Computed values

## Zr5SiSn3 (P6_3/mcm)
DFT (r2SCAN) results
enthalpy of formation: -0.78 eV/atom

## cristobalite-type BPO4 (I-4)
PET-OMat-S (machine-learned potential) results
compression modulus: 60 GPa
measured: bulk modulus 56 GPa (powder, high-pressure X-ray diffraction)